| Compound | Symmetry | Case | Method | Remark | Result | measured |
|---|---|---|---|---|---|---|
| orthorhombic TiCa3N3 | Cmcm, orthorhombic | - | SCAN+rVV10 | - | theoretical band gap 0.00 eV | - |
| monoclinic TiAg2S3 | Cc, monoclinic | - | PET-OMat-S (machine-learned potential) | without LO-TO splitting | highest zone-center phonon frequency 425 cm⁻¹ | - |
| trigonal Al2YInN4 | P3m1, trigonal | - | GW (G0W0 from HSE06) | - | theoretical smallest direct gap 2.687 eV | - |
| orthorhombic PdLa4O8 | Cmmm, orthorhombic | - | CHGNet 0.3.0+D3(BJ) (machine-learned potential) | - | volume 14.0 Å³ per atom | - |
| cubic Mn3MoSe4 | P-43m, cubic | - | rSCAN | doubtful | net magnetic moment 1.38 μB per atom | - |
| monoclinic NiPdGe2 | P21/m, monoclinic | ε = -3.6% along [001], all other strain components zero | BLYP | - | theoretical band gap 0.00 eV | - |
| tetragonal Ni7Fe2Mn5 | P4/mmm, tetragonal | - | r2SCAN meta-GGA | - | density of states within about 0.4 eV of the Fermi level 0.685 states/eV per atom; spin polarisation near the Fermi level -56.15 %; largest spin moment on one atom 3.874 μB | - |
| monoclinic arsenic monoselenide | P21/c, monoclinic | +2% [010] uniaxial strain | MACE-MPA-0+D3(BJ) (machine-learned potential) | - | volume 27.3 Å³ per atom | unstrained AsSe (P21/c): volume 26.61 Å³/atom (diffraction) |
| tetragonal Fe2NbMn3 | P4/mmm, tetragonal | - | HISS | - | net magnetic moment 2.67 μB per atom | - |
| HgPb3Se2Te2 | Cmmm | -2.4% biaxial strain in the (010) plane | r2SCAN meta-GGA | - | mean in-plane stress, positive in tension -3.610 GPa | - |
| trigonal GaCrZrC | P3m1, trigonal | - | r2SCAN meta-GGA | - | net magnetic moment 0.45 μB per atom | - |
| rhombohedral NbCu3SeTe3 | R3m, rhombohedral | - | r2SCAN meta-GGA | - | lowest optical phonon at the zone centre (negative if imaginary) 64.36 cm⁻¹ | - |
| tetragonal ordered ZnS0.25Se0.25Te0.5 | I-42m, tetragonal | - | Stillinger-Weber (force field) | - | volume 24.9 Å³ per atom | - |
| Na2SrSe2 | P-3m1 | - | DFT (PBEsol) | - | hole mass (harmonic mean over directions) 1.285 m_e | - |
| tetragonal ordered RhPdSb0.5As0.5 | P4mm, tetragonal | +2% [110] uniaxial strain | DFT (PBEsol) | - | density of states within about 0.2 eV of the Fermi level 0.159 states/eV per atom; energy relative to the unstrained cell 3.581 meV/atom; uniaxial stress, positive in tension 3.425 GPa | - |
| 2H-CuYO2 | - | -2.4% biaxial strain parallel to (10-10) | DFT (PBEsol) | - | volume 14.6 Å³ per atom | - |
| Ag7Cu | C2/m | - | r2SCAN meta-GGA | - | density of states within about 0.2 eV of the Fermi level 0.244 states/eV per atom; energy relative to the P4/mmm structure 12.39 meV/atom | - |
| orthorhombic In2NiYb | Cmcm, orthorhombic | - | DFT (PBEsol) | - | theoretical band gap 0.00 eV | - |
| monoclinic Cu8Ag | C2/m, monoclinic | - | DFT (PBEsol) | - | volume 12.0 Å³ per atom | - |
| tetragonal ScSr2O3F | P4/nmm, tetragonal | - | mBJ | - | theoretical smallest direct gap 5.803 eV | - |
| orthorhombic silver antimony sulfide | Pnma, orthorhombic | -0.5% biaxial strain parallel to (010) | HSE06 hybrid DFT | - | volume 23.8 Å³ per atom | unstrained AgSbS2 (C2/c): volume 23.17 Å³/atom (diffraction) |
| tetragonal Pb7Ir2Ca | I4/mmm, tetragonal | - | HSE06 hybrid DFT | - | formation energy -0.06 eV per atom | - |
| LuVNO | P4/mmm | +1.5% biaxial strain in the (001) plane | r2SCAN meta-GGA | - | largest spin moment on one atom 2.419 μB; energy relative to the unstrained cell 6.673 meV/atom; mean in-plane stress, positive in tension 6.357 GPa | - |
| cubic zinc peroxide | - | +1% [110] uniaxial strain | DFT (PBEsol) | - | median energy of the optical transitions 9.139 eV; energy relative to the unstrained cell 0.484 meV/atom; uniaxial stress, positive in tension 1.773 GPa | - |
| tetragonal GaScAg2S4 | I-42m, tetragonal | - | DFT (PBEsol) | - | bulk modulus 70 GPa | - |
| rhombohedral MgSnPb3Te5 | R3m, rhombohedral | -3% [11-20] uniaxial strain | HSE06 hybrid DFT | - | theoretical smallest direct gap 1.103 eV | - |
| orthorhombic W3Ta2C2N3 | Amm2, orthorhombic | -4.5% biaxial strain parallel to (010) | DFT (PBEsol) | - | volume 9.8 Å³ per atom | - |
| Cu4Al | P213 | -2% biaxial strain in the (110) plane | r2SCAN meta-GGA | - | density 7.811 g/cm³; mean distance to the nearest neighbour 2.420 Å; shortest distance from Al to its first shell of neighbours 2.329 Å; longest distance from Al to its first shell of neighbours 2.712 Å; strain normal to the (110) plane 1.965 % | - |
| cubic silica | Fd-3m, cubic | +1.5% [111] uniaxial strain | PBE0@PBE | - | theoretical smallest direct gap 7.905 eV | unstrained SiO2 (P42/mnm): optical gap 8.75 eV (single crystal, 290 K, optical absorption threshold) |
| tetragonal SnNiBaGe2 | I4mm, tetragonal | - | DFT (PBEsol) | - | volume 21.4 Å³ per atom | - |
| beta-beryllium nitride | - | biaxially strained by +3% in the (0001) plane, cell otherwise fixed | optB88-vdW | - | mean electron effective mass 0.36 electron masses | - |
| orthorhombic InNiCoSb | Pmma, orthorhombic | +1.5% biaxial strain parallel to (100) | DFT-LDA | - | volume 16.3 Å³ per atom | - |